In experiments on unstrained UAsTe (I4/mmm), the saturation moment per atom is 0.43 μB (magnetization).
Q: What does MS0 give for UAsTe [P4/nmm] (+3% biaxial strain in the (001) plane)?
A: The net magnetization is 0.80 μ_B/atom.

Task: estimate the DFT (PBEsol) result for monoclinic iron telluride Fe$_{5}$Te$_{8}$ [#12] (lattice fixed to that of V$_{5}$Te$_{8}$) (remark: doubtful).
Answer: net magnetization 0.58 μ_B/atom